Simulation summary

- LiI [Fm-3m], at 2 GPa: hybrid DFT (HSE06) computed energy gap 5.25 eV [measured: LiI (Fm-3m) at ambient pressure: band gap = 5.9 eV]
- tetragonal barium metatitanate, [110] axis strained uniaxially by -1.2%: HSEsol computed energy gap 3.23 eV [measured: unstrained BaTiO3 (tetragonal, P4mm): band gap = 3.2 eV (approximate)]
- titanium monoaluminide (TiAl) [#187]: LAK computed energy gap 0.00 eV [measured: TiAl (phase not stated): band gap = 0 eV (metallic, no gap)]
- Zn$_2$PbSeTe$_2$ [#8]: HSE06@PBE computed energy gap 0.95 eV
- BiSnSbSe$_4$, two-dimensional structure: HSE06@PBE computed energy gap 0.80 eV
- Ni$_2$HfSi$_2$ [#139], +3% (100) biaxial strain, out-of-plane dimension fixed: RPBE computed energy gap 0.00 eV
- hexagonal trisodium antimonide [#194]: hybrid DFT (HSE06) computed energy gap 0.99 eV [measured: band gap = 1.1 eV (hexagonal, Na3As type, n-type)]
- Au3Hg2 [C2/m]: DFT-PBEsol computed energy gap 0.00 eV
- AlScO3 [P3m1]: WC computed energy gap 3.49 eV
- Au$_2$BrI [#38], under biaxial strain of +1% in the (010) plane: PBE+D3(BJ) computed energy gap 0.00 eV
- LiNaS$_2$ [#156], +1.5% (0001) biaxial strain, out-of-plane dimension fixed: GW (G₀W₀@PBE) computed energy gap 2.80 eV
- IrCaS$_2$O [#63], at a pressure of 5 GPa: r²SCAN0 computed energy gap 0.00 eV
- Mn$_2$Sr$_2$O$_5$ [#55], under biaxial strain of +0.75% in the (010) plane: PBE+U (remark: not the ground state; doubtful: the gap is so narrow that the bands may be crossed or inverted) computed energy gap 0.13 eV
- CuSnO2 [P4mm], -1.5% biaxial strain in the (001) plane: DFT (LDA) computed energy gap 0.00 eV
- CuGaO2 [Cmmm], started as Cmmm (form 1): DFT-PBEsol computed energy gap 0.00 eV [measured: CuGaO2 (Pna21): optical gap = 1.47 eV (at an unstated temperature, by diffuse reflectance, on a powder)]
- Al$_3$PtCoRh [#99]: vdW-DF2 computed energy gap 0.00 eV
- AgLuCs$_2$I$_6$ [#225]: PBE0@PBE computed energy gap 3.94 eV
- zirconium trisulphide (ZrS$_3$) [#11]: r²SCAN+rVV10 computed energy gap 1.43 eV [measured: optical gap = 2.17 eV (monoclinic, single crystal, optical transmission)]
- RbO$_3$Cl [#160]: HSE06@PBE computed energy gap 7.05 eV
- HgCdSeTe [#160], under biaxial strain of +2% in the (0001) plane: HSE06+D3(BJ) computed energy gap 0.31 eV
- Ti$_3$ZrHf$_2$N$_6$ [#8], under biaxial strain of -2% in the (001) plane: DFT-PBEsol computed energy gap 0.00 eV
- W$_4$S$_7$Se [#156]: HSE06@PBE computed energy gap 1.21 eV
- bcc elemental tantalum, under biaxial strain of +1.5% in the (001) plane: SCAN computed energy gap 0.00 eV [measured: unstrained Ta (Im-3m): band gap = 0 eV (a metal, no gap)]
- θ-Ni2Si [P63/mmc]: DFT (LDA) computed energy gap 0.00 eV [measured: Ni2Si (Pnma): band gap = 0 eV (metallic, no gap)]